Simulation summary

With DFT (r2SCAN), we obtain for Mn3As (Cmcm) (species: O2) an energy given off on taking up O2 of 7.63 eV per molecule and a mass that the first step takes up as O2 of 6.7 %. Calculations on Ge4Te3Se (R3m) with r²SCAN's bands fitted to HSE06's (with spin-orbit coupling) yield a band gap of the bands used, in HSE06 with spin-orbit coupling of 0.42 eV. With r²SCAN+rVV10, we obtain for GaGeTe3 (P-31m) a density of 5.83 g/cm³, an energy above competing phases of 68 meV/atom and a cohesive energy of 3.08 eV/atom. With DFT (r2SCAN), we obtain for Pd5Se (C2/m) a volume of 15 Å³/atom. With DFT (r2SCAN), we obtain for the (100) ZnV3 surface (Pm-3n) a work function of 4.0 eV. With hybrid DFT (HSE06), we obtain for TeS2 (tellurium disulfide) (R-3m) a net magnetic moment of 0.0 μB/atom. With Boltzmann equation in r²SCAN, we obtain for Ca2BiO2(AsO4) (Cmc21) a share of the lattice thermal conductivity that is tunnelling between modes at 300 K by the Boltzmann equation in r2SCAN of 19.36 %, a ratio of the best direction's lattice thermal conductivity to the worst's at 300 K by the Boltzmann equation in r2SCAN of 2.43, a lattice thermal conductivity in its worst direction at 300 K by the Boltzmann equation in r2SCAN of 1.08 W/(m K), a mean width of the phonons, as a share of their frequency, at 300 K by the Boltzmann equation in r2SCAN of 3.38 % and a mean lattice thermal conductivity at 300 K by the Boltzmann equation in r2SCAN of 1.82 W/(m K). With r²SCAN+rVV10, we obtain for BeSc6Te2 (P-62m) a bulk modulus of 77 GPa. With DFT (r2SCAN), we obtain for ZrSiO4 (I41/amd) an electronic permittivity of 3.88, a lowest optical vibration at Γ of 138 cm⁻¹, a highest vibration at Γ, with the longitudinal shift of 1099 cm⁻¹ and a mean frequency of the polar vibrations of 313 cm⁻¹. In experiments on it, the electronic permittivity is 3.84 (zircon, above 10^12 Hz). With derived from AMSET without the carriers' screening of phonons (r²SCAN's bands fitted to HSE06's, with spin-orbit coupling), and from the phonons' Boltzmann equation (r²SCAN+rVV10), we obtain for AlBi2Se4Br (C2/m) a peak figure of merit with electrons at 600 K for the lattice scaled from 300 K of 0.447. With DFT (r2SCAN), we obtain for TaHf4N4 (I4/m) a root-mean-square Fermi velocity of 5.00 10⁵ m/s, a plasma frequency along a of 4.05 eV, a plasma frequency along b of 4.05 eV and a plasma frequency along c of 2.90 eV. Calculations on Y5SbTe4 (I4/mmm) with r²SCAN, from the Fermi surface yield a mean plasma frequency of 3.72 eV. Calculations on Ag2KAsO4 (I-42m) with r²SCAN+rVV10 yield a volume of 15 Å³/atom. As measured, it has a volume of 15.42 Å³/atom (293 K, diffraction). Calculations on Nb2TiUO10 (Fddd) with DFT (r2SCAN) yield a lattice thermal conductivity along a at 300 K by the Boltzmann equation in r2SCAN of 3.18 W/(m K), a lattice thermal conductivity along b at 300 K by the Boltzmann equation in r2SCAN of 2.87 W/(m K), a lattice thermal conductivity along c at 300 K by the Boltzmann equation in r2SCAN of 2.09 W/(m K), a free path beyond which half of the heat is carried at 300 K by the Boltzmann equation in r2SCAN of 5.9 nm, a mean lattice thermal conductivity with one isotope of each element at 300 K by the Boltzmann equation in r2SCAN of 2.72 W/(m K) and a share of the heat-carrying phonons' scattering that is by four-phonon collisions at 300 K by the Boltzmann equation in r2SCAN of 11.0 %. Calculations on Li4NCl (R-3m) with hybrid DFT (HSE06) yield a net magnetic moment of 0.0 μB/atom. With DFT (r2SCAN), we obtain for CaPt6P2 (Pa-3) a shear modulus of 49 GPa and a Young's modulus of 134 GPa. With Meep, on r²SCAN with the gap of HSE06, we obtain for Pb2ZrTiO6 (PZT 50/50) (I4mm) an efficiency of a flat lens's zone at 633 nm of 54.3 %. Calculations on Bi2Sr2O5 (P21/m) with DFT (r2SCAN) yield a formation energy of -2.1 eV/atom. Calculations on the (110) surface plane of pavonite (Bi3AgS5) with r²SCAN+rVV10 yield a surface energy of 0.5 J/m2. With DFT (r2SCAN), we obtain for Nb14Ba4O23 (Cmmm) a formation energy of -2.7 eV/atom. With DFT (r2SCAN), we obtain for RuMn3 (Cmcm) a bulk modulus of 126 GPa. With DFT (r2SCAN), we obtain for the (20-1) CoSrBaN2 surface (C2/m) a surface energy of 0.3 J/m2. With DFT (r2SCAN), we obtain for Zr2PbN (P63/mmc) a phonon-limited resistivity at 300 K of 20 μΩ cm. Calculations on BiSrS2F (P4/nmm) with rev-vdW-DF2 yield a barrier to sliding of 13.93 meV/Å² and a barrier to sliding, at the harder gap if there are two of 13.93 meV/Å².